We ran DFT (r2SCAN) on Zr2FeN (P63/mmc) (remark: doubtful) and found that its lowest optical phonon at the zone centre (negative if imaginary) is 60.90 cm⁻¹.
When Cu<sub>5</sub>Ni<sub>3</sub> (Cmmm) is calculated with SevenNet-0 (machine-learned potential), the bulk modulus is 159 GPa.
When Cs<sub>2</sub>NaSbO<sub>4</sub> (I-4) is calculated with DFT-PBEsol (remark: doubtful), the hole mass (harmonic mean over directions) is 3.003 m_e.
We ran hybrid DFT (HSE06) on Li<sub>2</sub>MgSiS<sub>4</sub> (I-4) and found that its electron effective mass is 0.48 electron masses.
As measured, LiLa2TaO6 (P21/c) has a = 5.621, b = 5.776 Å (powder X-ray diffraction, on the paper's own axes). We ran hybrid DFT (HSE06) on double perovskite LiLa<sub>2</sub>TaO<sub>6</sub> and found that its lattice constant a is 5.612 Å, its lattice constant b is 5.803 Å, its lattice constant c is 9.703 Å, its density is 7.199 g/cm³, its mean distance to the nearest neighbour is 2.081 Å and its β of the conventional cell is 124.9 °.
We ran WC on MgZrSe2 (P63/mmc) and found that its calculated band gap is 0.29 eV.
We ran hybrid DFT (HSE06) on Ir<sub>8</sub>Li<sub>3</sub>CuGe<sub>4</sub> (I4/mmm) and found that its calculated band gap is 0.00 eV.
We ran DFT (r2SCAN) on ScY<sub>6</sub>GaN<sub>8</sub> (P3m1) (at the lattice parameters of ScIn<sub>6</sub>GaN<sub>8</sub>) and found that its onset of strong absorption (10 per μm) is 3.589 eV, its reflectance at 589 nm is 20.72 %, its refractive index at 589 nm is 2.671, its extinction coefficient at 589 nm is 0.000, its refractive index at 193 nm is 2.432 and its extinction coefficient at 193 nm is 1.832.
When Hg<sub>2</sub>ZnSTe<sub>2</sub> (I-4m2) is calculated with Stillinger-Weber (force field), the volume is 28.8 Å³ per atom.
We ran DFT (r2SCAN) on PtCo<sub>2</sub>Ni<sub>9</sub> (P4/mmm) (at 4 GPa) and found that its bulk modulus is 236 GPa.
We ran r²SCAN+D3(BJ) on Ga<sub>2</sub>TeSe (P-3m1) (at 8 GPa) and found that its volume is 23.3 Å³ per atom.
We ran hybrid DFT (HSE06) on InGaAl8As4P6 (Pm) and found that its calculated band gap is 2.06 eV.
In experiments on MgTiO3 (ilmenite structure, R-3), the longitudinal speed of sound is 8.38 km/s (polycrystal). When MgTiO<sub>3</sub> (Cmcm) is calculated with DFT-PBEsol, the hole mass (harmonic mean over directions) is 0.755 m_e, the shear modulus (Hill average) is 70.85 GPa, the Young's modulus (Hill average) is 187.9 GPa, the Poisson's ratio (Hill average) is 0.326 and the longitudinal speed of sound in a polycrystal is 8.125 km/s.
When LiH<sub>3</sub>O<sub>2</sub> (C2/m) ((001) biaxial strain, ε = +0.75%) is calculated with rev-vdW-DF2, the electron effective mass is 0.56 electron masses.
We ran r²SCAN+D3(BJ) on C<sub>5</sub>H<sub>7</sub>N<sub>11</sub>O<sub>6</sub> (P-1) (at 0.5 GPa) and found that its lowest optical phonon at the zone centre (negative if imaginary) is 39.58 cm⁻¹.
When MnBAsO (Pmc2<sub>1</sub>) (at 12 GPa) is calculated with DFT-PBEsol, the magnetic moment is 0.00 μB per atom.